DFT results

DFT-PBEsol predicts that SnC3Si8 [C222, no. 21] has a mean atomic volume of 15.4 A^3/atom.

PET-OMat-S (machine-learned potential) predicts that TiTaC2 [P4/mmm, no. 123] has a mean atomic volume of 10.7 A^3/atom.

Experimentally, Al (Fm-3m) has a volume of 16.60 Å³/atom (diffraction). PET-OMat-S (machine-learned potential) gives dhcp Al [P63/mmc] a mean atomic volume of 16.4 A^3/atom.

DFT-PBEsol gives BaTiNi2Sb2 [R3m, no. 160] a mean atomic volume of 21.9 A^3/atom.

SevenNet-0+D3(BJ) (machine-learned potential) gives AlGa3B2P6 [Pm, no. 6] a mean atomic volume of 16.8 A^3/atom.

DFT-PBE gives CuRh [P4/mmm, no. 123] a mean atomic volume of 13.3 A^3/atom.

DFT-PBE predicts that Zn2Cd3S3Se2 [Cm, no. 8] has a mean atomic volume of 24.9 A^3/atom.

When ZnSiO3 (C2/c) is measured, the volume is 11.05 Å³/atom (diffraction). DFT-PBE gives ilmenite-type ZnSiO3 [R-3] a mean atomic volume of 9.4 A^3/atom.

PET-OMAD-S (machine-learned potential) predicts that PdPt2Co3O6 [C2/m, no. 12] has a mean atomic volume of 10.1 A^3/atom.

As measured, InTe (Fm-3m) has a volume of 29.22 Å³/atom (diffraction). PET-MAD-S 1.6+D3(BJ) (machine-learned potential) predicts that InTe (indium monotelluride) [P-6m2, no. 187] has a mean atomic volume of 35.2 A^3/atom.

PET-OMat-S (machine-learned potential) predicts that FeTaO4 (iron(III) tantalate) [C2/m, no. 12] has a mean atomic volume of 13.2 A^3/atom.

PBE+D3(BJ) predicts that SnGeBi4Se8 [Cm] has a mean atomic volume of 27.3 A^3/atom.

MACE-MPA-0+D3(BJ) (machine-learned potential) gives Si3GeN4O2 [P1, no. 1] a mean atomic volume of 12.4 A^3/atom.

DFT (LDA) predicts that HfZrNi2Sn2 [R3m, no. 160] has a mean atomic volume of 18.0 A^3/atom.

PET-OMat-S (machine-learned potential) gives Mg3ZnTe4 [P-43m, no. 215] a mean atomic volume of 33.3 A^3/atom.

In experiments on ScS (Fm-3m), the volume is 17.23 Å³/atom (diffraction). DFT (LDA) predicts that rock salt scandium monosulfide [Fm-3m, no. 225] has a mean atomic volume of 16.7 A^3/atom.

Measurements on Cs2SnI6 (Fm-3m) find a volume of 43.67 Å³/atom (293 K, diffraction). DFT-PBEsol predicts that Cs2SnI6 (cesium tin(IV) iodide) [Fm-3m, no. 225] has a mean atomic volume of 42.8 A^3/atom.

DFT-PBE gives HfTiV2O8 [Immm] a mean atomic volume of 10.9 A^3/atom.

rigid-ion Morse (force field) predicts that GeSiO4 [P21/c, no. 14] has a mean atomic volume of 8.9 A^3/atom.

PET-OMat-S (machine-learned potential) predicts that CoFe7N2 [P4/mmm, no. 123] has a mean atomic volume of 10.8 A^3/atom.

DFT-r2SCAN predicts that Ga4P3As [Cm, no. 8] has a mean atomic volume of 20.8 A^3/atom.

PET-OMat-S (machine-learned potential) predicts that PdNiBi2 [P-3m1, no. 164] has a mean atomic volume of 21.4 A^3/atom.

DFT-PBEsol predicts that Sc2InGaO6 [R3] has a mean atomic volume of 11.5 A^3/atom.

PET-MAD-S 1.6 (machine-learned potential) gives GeCSi6 [R3] a mean atomic volume of 16.2 A^3/atom.

PBE+D3(BJ) gives RbKBr2 [P4/mmm, no. 123] a mean atomic volume of 32.7 A^3/atom.

Experiment gives Cu3Sn (Cmcm) a volume of 14.28 Å³/atom (293 K, diffraction). PET-OMat-S (machine-learned potential) gives Cu3Sn [P63/mmc, no. 194] a mean atomic volume of 14.5 A^3/atom.

DFT-PBEsol predicts that AlMo [P2/m, no. 10] has a mean atomic volume of 15.2 A^3/atom.

DFT (LDA) predicts that Au4O3S3 [C2, no. 5] has a mean atomic volume of 16.2 A^3/atom.

PET-OMat-S (machine-learned potential) gives Ti2NbVO8 [C222, no. 21] a mean atomic volume of 12.4 A^3/atom.

PET-OMAD-S+D3(BJ) (machine-learned potential) predicts that InAlN2 [Pna21] has a mean atomic volume of 12.5 A^3/atom.

When IrTe2 (C2) is measured, the volume is 23.77 Å³/atom (100 K, diffraction). PET-OMat-S (machine-learned potential) predicts that pyrite iridium ditelluride has a mean atomic volume of 23.3 A^3/atom.

DFT-PBE predicts that BaFeCoAs2 [I-4m2] has a mean atomic volume of 19.9 A^3/atom.